DFT results

- Rb$_{3}$ReO$_{4}$ (Imm2), on the lattice of Cs3ReO4: HSE06 hybrid DFT calculated energy gap 2.96 eV
- double perovskite Ba$_{2}$CuOsO$_{6}$: OFR2 calculated energy gap 0.00 eV
- CaZn$_{7}$O$_{12}$ (Im$\bar{3}$), +3% biaxial strain in the (001) plane: vdW-DF calculated energy gap 0.00 eV
- InGaAlN$_{3}$ (I4mm): vdW-DF-cx (remark: doubtful: the gap is so narrow that the bands may be crossed or inverted) calculated energy gap 0.08 eV
- K3Rb3H4F2 (C2): PBEsol+D3(BJ) calculated energy gap 3.32 eV
- Ba$_{2}$Sr$_{2}$Se$_{3}$Te (I4/mmm): DFT (PBEsol) calculated energy gap 1.65 eV
- ScGe$_{2}$ (Cmcm), -0.8% biaxial strain in the (001) plane: HSE06 hybrid DFT calculated energy gap 0.00 eV; vs expt.: unstrained ScGe2 (Cmcm): band gap 0 eV (a metal, no gap)
- CaGa2S4 (I422): GW (G0W0@HSE06) calculated energy gap 4.63 eV; vs expt.: CaGa2S4 (orthorhombic, Fddd): band gap 4.2 eV
- Mg$_{2}$V$_{2}$O$_{7}$ (P$\bar{1}$), -1.5% biaxial strain in the (001) plane: HSE06 hybrid DFT calculated energy gap 4.66 eV
- Ruddlesden–Popper Sr$_{3}$Ru$_{2}$O$_{7}$ (I4/mmm), +2% biaxial strain in the (110) plane, other dimensions held: HSE06 hybrid DFT calculated energy gap 0.00 eV
- Ti$_{3}$Co$_{3}$RuAl (C222$_{1}$), +4.5% shear strain between [100] and [010]: DFT (PBEsol) calculated energy gap 0.00 eV
- Na$_{2}$SeS (P6$_{3}$mc), +1.6% biaxial strain in the (10-10) plane: QSGW calculated energy gap 3.35 eV
- MnFe2Ni5 (Cmmm): r2SCAN meta-GGA calculated energy gap 0.00 eV
- Ca2B2SiO7 (P-421m), +1% uniaxial strain along [100]: GLLB-SC calculated energy gap 9.78 eV
- Cd$_{3}$SbCl$_{3}$ (Pm): DFT-LDA calculated energy gap 0.46 eV
- Hf$_{2}$InN (R$\bar{3}$m): HSE06 hybrid DFT calculated energy gap 0.00 eV
- Nb$_{4}$O$_{5}$ (P4$_{2}$/nmc), -2.4% biaxial strain in the (110) plane, other dimensions held: r2SCAN meta-GGA calculated energy gap 0.00 eV
- HfCoNiSi3 (R3m), +1% biaxial strain in the (0001) plane: HSE06 hybrid DFT calculated energy gap 0.00 eV
- Ge3S2Te4 (P3m1), at 1 GPa: DFT (PBEsol) calculated energy gap 0.00 eV
- MgAg$_{2}$SnSe$_{4}$ (I$\bar{4}$2m), -1.5% biaxial strain in the (110) plane: TPSSh calculated energy gap 0.84 eV
- Mn2Pd3Ag4Au2 (C2/m), no spin: AM05 calculated energy gap 0.00 eV
- V2O5 (C2/c), on the lattice of Ta2O5: evGW0@r²SCAN calculated energy gap 2.93 eV; vs expt.: unstrained V2O5 (layered bulk V2O5, Pmmn): optical gap 2.35 eV (optical measurement from earlier literature)
- TaRuCuPt (Pmmm): BEEF-vdW calculated energy gap 0.00 eV
- Al$_{2}$TeO$_{6}$ (P$\bar{3}$1m), +3% biaxial strain in the (11-20) plane, other dimensions held: HLE16 calculated energy gap 1.16 eV
- Ag$_{4}$Ga$_{4}$Se$_{7}$Te (P3m1), on the lattice of In4Ga4Se7Te: HSE06+D3(BJ) calculated energy gap 0.00 eV
- LiNbO3-type MgTiO$_{3}$: DD-RSH-CAM calculated energy gap 6.65 eV; vs expt.: MgTiO3 (geikielite, R-3): band gap 3.7 eV
- Pb$_{4}$CdSe$_{3}$Te$_{2}$ (R$\bar{3}$m): r²SCAN+rVV10 calculated energy gap 0.79 eV
- Ge$_{3}$H$_{12}$AlN (R3m): mBJ calculated energy gap 6.01 eV
- Ta$_{4}$MoSSe$_{9}$ (R3m), +2.4% biaxial strain in the (0001) plane: BEEF-vdW calculated energy gap 0.00 eV
- RhCu$_{4}$Al$_{5}$ (C2/m): r2SCAN meta-GGA calculated energy gap 0.00 eV
- RuCo2CuAl4 (I4/mmm), -0.75% biaxial strain in the (001) plane: MS-PBEl calculated energy gap 0.00 eV
- RbLiSiF6 (P312): DFT (PBEsol) calculated energy gap 7.20 eV